First-principles data

Calculations on a sheet of Ga2TeSe (R3m) (1 layer) with DFT-LDA (remark: doubtful) yield an ionization potential of 5.20 eV. Calculations on a neutral C-on-Si antisite (site 1 of 2) in 4H-SiC (P63mc) (32-atom cell) with DFT (PBE) yield a mean outward relaxation of the nearest neighbours around the defect of -0.180 Å and a largest host-atom relaxation distance of 0.205 Å. With DFT (PBE), we obtain for CaAg (Cmcm) a mean density of states in a window of roughly ±0.2 eV centred on E_F of 0.581 states/eV per atom and an average band velocity magnitude at E_F of 5.367 10⁵ m/s. With PET-OMAD-S (machine-learned potential), we obtain for the (10-10) surface of LiAg (R-3m) (5.1 Å film) a surface energy σ of 0.83 J m⁻². Calculations on NiSn2Zn (P-3m1) with DFT (PBEsol) yield a unit-cell edge length a of 4.165 Å, a lattice constant c of 4.973 Å, a crystal density of 8.034 g/cm³, an average nearest-neighbour interatomic distance of 2.554 Å and a shortest interatomic contact of 2.487 Å. Calculations on Ga4Al3InN8 (R-3m) with PBEsol+D3 (remark: doubtful: it includes the strain energy of another functional's geometry) yield an E_mix (ref. GaInN2 and GaAlN2, both R-3m) of 66.08 meV/atom. With PET-OMat-S+D3(BJ) (machine-learned potential), we obtain for neutral Vac_Cl in Cl2NbS2 (C2/m) (30-atom cell, from the pure elements) a formation enthalpy of 3.05 eV. Experimentally, Bi2Te3 (R-3m) has a smallest direct gap of 0.18 eV. With HSE06@PBE, we obtain for bismuth(III) telluride (Bi2Te3) (R-3m) a calculated direct gap E_g,dir of 0.536 eV. Calculations on AlGa3O6 (Cm) with AM05 yield an E_mix (ref. Ga2O3 and Al2O3, both C2/m) of -7.536 meV/atom. In experiments on CrBr3 (R-3), the volume is 25.74 Å³/atom (diffraction). With r2SCAN+rVV10, we obtain for rhombohedral chromium(III) bromide an average volume per atom of 26.5 A^3/atom. As measured, AlGaO3 (alloy, R-3c) has a band gap of 6.45 eV (film, XPS energy-loss onset). With HSE06@PBE, we obtain for the β-AlGaO3(100) surface (11.5 Å film) a calculated bandgap energy of 5.15 eV. When In0.25Ga0.75N (alloy, wurtzite, P63mc) is measured, the band gap is 2.71 eV (film, spectroscopic ellipsometry). Calculations on neutral Vac_Ga (site 3 of 3) in Ga3InN4 (Pm) (32-atom cell) with HSE06@PBE yield a calculated largest spacing between adjacent energy levels near the Fermi level of 0.612 eV, a calculated energy of the lowest unoccupied state relative to the highest occupied state of 0.562 eV, a net spin magnetisation per cell of 3 μB and a largest on-site spin moment of 0.229 μB. With PBEsol+SOC, we obtain for CN2NbZr2 (Imm2) a mean density of states in a window of roughly ±0.4 eV centred on E_F of 0.335 states/eV per atom. Calculations on Br_S (site 3 of 3) in alpha′-gallium sesquisulfide (Cc) (1 in 18) with DFT (r2SCAN) yield an energy of substitution of 1.34 eV. With DFT (PBE), we obtain for the (100) surface of TiNbO4 (P-421m) (7.0 Å film) a vacuum work function of 4.73 eV. Calculations on C substituting for N (site 6 of 6) in Sc3YAl2N6 (Cm) (5.56% C) with DFT (PBEsol) yield a calculated largest spacing between adjacent energy levels near the Fermi level of 1.561 eV and a calculated energy of the lowest unoccupied state relative to the highest occupied state of 0.076 eV. Calculations on the AgLiMg2(110) surface (Fm-3m) (7.1 Å film) with DFT (PBE) yield an average nearest-neighbour interatomic distance of 2.847 Å, a z_max − z_min of the slab's atomic positions of 5.331 Å and a shortest interatomic contact of 2.787 Å. With DFT (PBEsol), we obtain for neutral Vac_N (site 2 of 6) in Al3Ga2InN6 (Cm) (36-atom cell) (remark: doubtful) a net spin magnetisation per cell of 0.481 μB and a largest on-site spin moment of 0.021 μB. Calculations on Nb_Zr in HfSe6Zr2 (P-3m1) (12.5% Nb) with PBE+D3(BJ) yield a unit-cell edge length a of 3.702 Å, a lattice constant c of 18.14 Å, a mean dopant–neighbour distance over the 6 closest atoms of 2.626 Å and a volume change per atom of -1.673 %. With DFT (PBE), we obtain for neutral Vac_Se (next to 3 Ti) in a sheet of Se8SnTi3 (36-atom cell, from the pure elements) (remark: doubtful: it includes the strain energy of another functional's geometry) a formation enthalpy of 1.38 eV. With MACE-MPA-0 (machine-learned potential), we obtain for a sheet of Hf4PtS8Te2 a ΔE_f of -1.14 eV per atom. Calculations on C2NbTa (P-6m2) with DFT (PBEsol) (remark: doubtful: it includes the strain energy of another functional's geometry) yield a ΔE_f of -0.22 eV per atom. Calculations on Ni_Si in ditantalum silicide (Ta2Si) (I4/mcm) (1 in 8) with DFT (r2SCAN) yield a unit-cell edge length a of 6.183 Å, a lattice constant c of 5.005 Å, a mean dopant–neighbour distance over the 10 closest atoms of 2.577 Å and a volume change per atom of -0.382 %. With DFT-LDA, we obtain for the InN3ScY(110) surface (I4mm) (7.0 Å film) a calculated direct gap E_g,dir of 0.846 eV.